Calculated properties

When cubic TiPtSi in #216 (-2.4% biaxial strain in (001), no Poisson relaxation) is calculated with DFT-PBE, the computed band gap is 0.85 eV. When hexagonal WTiS$_{2}$Se$_{2}$ in #187 is calculated with DFT (r2SCAN), the density of states within about 0.2 eV of the Fermi level is 0.111 states/eV per atom. In the lab, HgGa2Se4 (I-4) shows a smallest direct gap of 1.95 eV (thiogallate, 300 K, optical). When defect chalcopyrite mercury gallium selenide in #82 is calculated with HSE06@PBE, the computed smallest direct gap is 1.769 eV. We ran DFT-PBE on orthorhombic YSc$_{2}$In$_{2}$N$_{5}$ in #71 (+1.6% (001) biaxial strain) (remark: doubtful) and found that its mean electronic relative permittivity is 10.47 and its long-wavelength refractive index (mean over directions) is 3.236. We ran hybrid DFT (HSE06) on FeTe in Fm-3m (remark: not the ground state) and found that its net moment is 1.83 μB per atom. When Cd2HgZnS4 in P3m1 (+0.8% biaxial strain in the (0001) plane) is calculated with TPSS, the hole mass (harmonic mean over directions) is 0.306 m_e. When trigonal CdGe$_{2}$I$_{6}$ in #164 (+2% (0001) biaxial strain) is calculated with rev-vdW-DF2, the volume is 36.8 Å³ per atom. We ran rigid-ion Morse (force field) on B1 magnesium oxide (-2.4% (111) biaxial strain) and found that its energy relative to the unstrained cell is 12.54 meV/atom and its mean in-plane stress, positive in tension is -9.143 GPa. We ran DFT-PBEsol on cubic BaCaYPO$_{6}$ in #216 and found that its computed smallest direct gap is 4.255 eV. When InSc2BN4 in Cm is calculated with RPBE (remark: doubtful: this method may have relaxed the cell to another structure than the given one), the volume is 15.1 Å³ per atom. When monoclinic Ga$_{7}$AlAs$_{8}$ in #6 is calculated with MACE-MPA-0 (machine-learned potential), the volume is 23.7 Å³ per atom. When tetragonal zirconium titanate in #119 (+1.5% uniaxial deformation along [001]) is calculated with CHGNet 0.3.0 (machine-learned potential), the volume is 13.3 Å³ per atom. When ScLuF6 in P2/m is calculated with DFT-PBEsol, the lowest optical phonon at the zone centre (negative if imaginary) is -80.17 cm⁻¹, the mean electronic relative permittivity is 2.664 and the long-wavelength refractive index (mean over directions) is 1.632. Experimentally, BN (phase not stated) has an electronic permittivity of 4.5 (optical dielectric constant). When w-boron nitride in #186 is calculated with DFT-PBEsol, the lowest optical phonon at the zone centre (negative if imaginary) is 468.0 cm⁻¹ and the mean electronic relative permittivity is 4.644. When orthorhombic indium tantalate in #65 is calculated with PBE0@PBE, the computed smallest direct gap is 5.011 eV. We ran SCAN on tetragonal indium in #141 and found that its density of states within about 0.2 eV of the Fermi level is 0.559 states/eV per atom and its mean Fermi velocity is 12.66 10⁵ m/s. We ran PET-OMat-S (machine-learned potential) on GaAl5P5Sb in Cm and found that its shear modulus (Hill average) is 41.23 GPa and its Young's modulus (Hill average) is 104.1 GPa. We ran DFT-PBEsol on KLaHf2O6 in Fm-3m (at 8 GPa) and found that its enthalpy relative to the Amm2 structure is 99.78 meV/atom. We ran DFT (LDA) on rhombohedral NaSn$_{2}$As$_{2}$ in #166 and found that its density of states within about 0.2 eV of the Fermi level is 0.314 states/eV per atom. When rhombohedral YbGePI in #160 is calculated with rev-vdW-DF2, the volume is 26.6 Å³ per atom. In experiments on unstrained GaN (P63mc), the volume is 11.52 Å³/atom (diffraction). When hexagonal gallium nitride (+1.5% uniaxial deformation along [11$\bar{2}$0]) is calculated with RPBE, the volume is 12.1 Å³ per atom. When rhombohedral Fe$_{3}$PtNi$_{3}$ in #160 is calculated with EAM (force field), the bulk modulus is 149 GPa. When AlInGa4As6 in Cm is calculated with MACE-MPA-0 (machine-learned potential), the volume is 24.6 Å³ per atom. We ran hybrid DFT (HSE06) on tetragonal ScBa$_{2}$TaO$_{6}$ in #123 (P4/mmm atomic arrangement with 67% mixed pairs) (remark: doubtful: it includes the strain energy of another functional's geometry) and found that its energy relative to the Pmm2 order is -37.44 meV/atom. We ran r2SCAN+rVV10 on monoclinic Sn$_{2}$Pt$_{2}$S$_{7}$Se in #8 (+3% uniaxial deformation along [100]) and found that its mean electron mass is 0.57 electron masses. We ran DFT (LDA) on orthorhombic Sn$_{2}$ZrTiO$_{6}$ in #38 (+1.5% biaxial strain in (001), no Poisson relaxation) and found that its computed band gap is 1.99 eV. We ran DFT-PBEsol on cubic hafnium oxysulfide in #198 and found that its volume is 14.9 Å³ per atom. We ran DFT (LDA) on orthorhombic Ti$_{3}$Nb$_{2}$C$_{2}$N$_{3}$ in #44 (remark: doubtful: it includes the strain energy of another functional's geometry) and found that its energy of formation is -1.40 eV per atom. When HfTiSn2O8 in I-42m is calculated with HSEsol, the computed band gap is 3.75 eV. We ran DFT (LDA) on VSe2 in P-3m1 (+2.25% biaxial strain in the (0001) plane, other dimensions held) and found that its net moment is 0.00 μB per atom. When rhombohedral Li$_{2}$TaNbO$_{6}$ in #148 (+4.5% biaxial strain in (0001), no Poisson relaxation) is calculated with DFT-PBE, the hole mass (harmonic mean over directions) is 2.474 m_e. When orthorhombic HfTi$_{2}$VSi$_{4}$ in #25 (under 2 GPa) is calculated with DFT-PBEsol, the volume is 14.6 Å³ per atom.